WMoC in I4̄m2, tetragonal / PBEsol / electronic density of states near the Fermi level (within about 0.2 eV) 0.411 states/eV per atom / Hill-averaged shear modulus G_H 192.0 GPa / Young's modulus E in the Hill approximation 479.6 GPa / C11 715.0 GPa / C12 112.3 GPa / C13 173.9 GPa
TiTaC₂ in P4/mmm, tetragonal, lattice fixed to that of ZrTaC₂ / PBE / electronic density of states near the Fermi level (within about 0.2 eV) 0.341 states/eV per atom / mean Fermi speed 6.208 10⁵ m/s
NaNGeO in R3m, rhombohedral / HSE06@PBE / calculated min. direct gap 1.610 eV
B32 LiCd / PBEsol (remark: without LO-TO splitting) / ω_max(Γ) 335 cm^-1
NbTa₂C₃ in P3̄m1, trigonal / PBEsol (remark: without LO-TO splitting) / ω_max(Γ) 672 cm^-1
WP in P-6m2 / r²SCAN / bulk resistivity at room temperature 10.3 uOhm cm [experiment: WP (orthorhombic MnP-type (B31), Pnma): resistivity 40 μΩ cm (single crystal, 295 K, four-probe resistivity)]
AgMo₃ in Pm3̄m, cubic / LDA / ΔH_f 0.35 eV atom⁻¹
ceria (CeO₂), (001) biaxial strain, ε_∥ = +2%, ε_⊥ = 0 / SevenNet-0 (machine-learned potential) / strain energy E_s 13.47 meV/atom / mean in-plane normal stress in the tension-positive convention 7.702 GPa
B19 WIr in Pmma, orthorhombic, (001) biaxial strain, ε_∥ = +1.5%, ε_⊥ = 0 / PBEsol / electronic density of states near the Fermi level (within about 0.2 eV) 0.616 states/eV per atom / mean Fermi speed 5.770 10⁵ m/s / Drude ħω_p (rms average over x, y and z) 6.472 eV / direction-averaged ρλ 7.651 10⁻¹⁶ Ω m² / strain energy E_s 17.63 meV/atom / mean in-plane normal stress in the tension-positive convention 12.36 GPa
InAl₂N₃ in I4̄m2, tetragonal / LDA (remark: doubtful) / directionally averaged hole effective mass (harmonic mean) 0.520 mₑ
NbTi3N4 in Cmmm / r²SCAN (remark: without LO-TO splitting) / ω_max(Γ) 599 cm^-1
LiMgPdSn in F-43m / optB88-vdW / lowest ω_opt(Γ) (< 0 if imaginary) 121.4 cm^-1